Simulation summary

According to PET-MAD-S 1.6+D3(BJ) (machine-learned potential), carbon-site phosphorus in Al$_{2}$CS (No. 160) (1 in 7) has a ΔE$_{sub}$ of -1.14 eV.
According to GGA-PBE, a (0 0 1)-oriented β-NOTa surface (10.3 Å film) has a VBM depth below vacuum of 6.93 eV.
At the GGA-PBEsol level, niobium tantalum titanium oxide (NbTaTi$_{2}$O$_{8}$) (No. 12) shows a largest single-site spin moment (m$_{max}$) of 0.280 μ_B.
According to GGA-PBEsol, a (1 0 0)-oriented GeO$_{4}$Ti surface (No. 31) (8.7 Å film) has an avg. NN distance r$_{NN}$ of 1.803 Å, a film thickness t from the outermost nuclear positions of 7.623 Å and a minimum nearest-neighbour distance of 1.771 Å.
When LaB6 (Pm-3m) is measured, a = 4.156 Å (cubic hexaboride). According to r²SCAN, lanthanum hexaboride (LaB$_{6}$) (No. 221) has a lattice parameter along the a axis of 4.153 Å.
As measured, LiZnSb (P63mc) has a = 4.428, c = 7.154 Å (powder XRD) and a density of 5.222 g/cm³ (GaGeLi type). According to LDA, lithium zinc antimonide (LiZnSb) (No. 186) has a lattice parameter along the a axis of 4.328 Å, a c of 7.012 Å, a crystallographic density D$_{x}$ of 5.667 g/cc, an avg. NN distance r$_{NN}$ of 2.667 Å and a minimum nearest-neighbour distance of 2.632 Å.
According to GGA-PBEsol, zirconium-site niobium in C$_{2}$SiZr (No. 160) (1 in 7) has a ΔE$_{sub}$ of 0.31 eV.
According to GGA-PBEsol, a neutral lithium-on-indium antisite defect in LiIn intermetallic (No. 221) (32-atom cell) has a mean density of states in a window of roughly ±0.4 eV centred on E$_{F}$ of 0.312 states/eV per atom.
At the SevenNet-0 (machine-learned potential) level, the (11-20) surface of hexagonal MnCoGe (P63/mmc) (6.1 Å film) shows a γ$_{surf}$ of 1.55 J m⁻².
At the PBE+U level, Zn3NiTiSiO8 (R3m) shows a largest single-site spin moment (m$_{max}$) of 1.794 μ_B.
According to GGA-PBEsol, tin-site aluminum in Ag$_{2}$InSn intermetallic (No. 123) (25% Al) has a lattice parameter along the a axis of 4.309 Å, a c of 4.269 Å, a ⟨d⟩ from the doped site to its 12 NNs of 2.971 Å and a relative change in mean atomic volume of -2.641 %.
At the GGA-PBEsol level, titanium-site antimony in B$_{2}$MgO$_{6}$Ti (No. 148) (1 in 4) shows a lattice parameter along the a axis of 4.670 Å, a c of 14.65 Å, a ⟨d⟩ from the doped site to its 6 NNs of 1.997 Å and a relative change in mean atomic volume of 1.503 %.
According to optB86b-vdW, a (0 1 0)-oriented ordered WSi$_{1.5}$Ge$_{0.5}$ surface (No. 38) (9.1 Å film) (remark: doubtful) has a mean density of states in a window of roughly ±0.2 eV centred on E$_{F}$ of 0.494 states/eV per atom.
According to PBE0, a neutral Al-on-P antisite (next to 2 Al, 1 Ga and 1 In) in InGaAlP3 (Cm) (36-atom cell) (remark: doubtful) has a computed largest gap near E$_{F}$ of 1.286 eV and a total spin moment m$_{s}$ of the cell of 2 μ_B.
At the GGA-PBE level, tin-site aluminum in beryllium tin arsenide (BeSnAs$_{2}$) (No. 160) (1 in 7) shows a lattice parameter along the a axis of 3.973 Å, a c of 19.77 Å, a ⟨d⟩ from the doped site to its 4 NNs of 2.472 Å and a relative change in mean atomic volume of -1.802 %.
At the r²SCAN level, the (100) surface of Ni3Sn (Pmmn) (4.2 Å film) shows a work function Φ of 4.71 eV.
According to GGA-PBE, a (1 1 0) slab of IrPtCoAl$_{3}$ intermetallic (No. 99) (6.1 Å film) has a work function Φ of 5.01 eV.
According to GGA-PBE, 2H-MoTe2 (P63/mmc) has a conduction-band effective mass of 0.49 m0.
At the GGA-PBEsol level, a (1 0 0)-oriented orthorhombic palladium monosilicide surface (11.2 Å film) shows a work function Φ of 4.92 eV.
According to GGA-PBEsol, an ultrathin sheet of HfS$_{3}$SeZr has a VBM depth below vacuum of 6.04 eV.
According to GGA-PBE, thallium-site lead in thallous iodide (TlI) (No. 139) (under +1% of biaxial strain in the (001) plane, 1 in 16) has a lattice parameter along the a axis of 5.089 Å, a c of 7.083 Å, a ⟨d⟩ from the doped site to its 6 NNs of 3.357 Å and a relative change in mean atomic volume of -0.412 %.
According to GGA-PBE, CsCl-type ruthenium aluminide has a mean density of states in a window of roughly ±0.2 eV centred on E$_{F}$ of 0.775 states/eV per atom and a mean Fermi velocity ⟨v$_{F}$⟩ of 5.665 10⁵ m/s.
According to GGA-PBE, Zn4CdSSe2Te2 (Cm) has an enthalpy of formation of -0.59 eV atom⁻¹.
According to PBE+D3, Al$_{7}$As$_{6}$Ga$_{2}$P$_{3}$ (No. 8) (remark: doubtful: it includes the strain energy of another functional's geometry) has an enthalpy of formation of -0.51 eV atom⁻¹.
At the GGA-PBE level, a neutral Cd vacancy in MgCdGe2As4 (I-4) (32-atom cell) shows a mean outward displacement of first-shell atoms from the defect site of -0.295 Å and a largest displacement of a host atom of 0.330 Å.
At the GGA-PBE level, a (0 0 1)-oriented BrSW surface (No. 216) (15.1 Å film) shows a γ$_{surf}$ of 0.25 J m⁻².
According to HSE06@PBE, a (1 0 0) slab of zirconium germanate (ZrGeO$_{4}$) (No. 12) (5.6 Å film) has a computed electronic band gap of 5.32 eV.
According to GGA-PBEsol, a neutral titanium monovacancy (site 1 of 3) in tantalum titanium silicide (TaTi$_{3}$Si$_{4}$) (No. 47) (32-atom cell) has a mean outward displacement of first-shell atoms from the defect site of -0.071 Å and a largest displacement of a host atom of 0.113 Å.
According to r²SCAN, GeHf$_{2}$N$_{4}$ (No. 74) (remark: doubtful: the cell and its end members may not have kept one structure) has a mixing enthalpy with respect to Fd$\bar{3}$m Ge$_{3}$N$_{4}$ and Fd$\bar{3}$m Hf$_{3}$N$_{4}$ of 169.1 meV per atom.
At the r²SCAN level, a (11$\bar{2}$0)-oriented ordered Mg$_{0.4}$Zn$_{0.6}$S surface (No. 160) (3.9 Å film) shows a VBM depth below vacuum of 6.60 eV.
Experimentally, GaSe (P-6m2) has a work function of 5.2 eV (ultraviolet photoemission in ultrahigh vacuum). According to GGA-PBE, the (10-10) surface of GaSe (P63/mmc) (13.3 Å film) has a work function Φ of 4.82 eV.
Experimentally, WN (phase not stated) has a work function of 5 eV. According to r²SCAN, a (11$\bar{2}$0)-oriented δ-tungsten mononitride surface (11.5 Å film) has a work function Φ of 4.50 eV.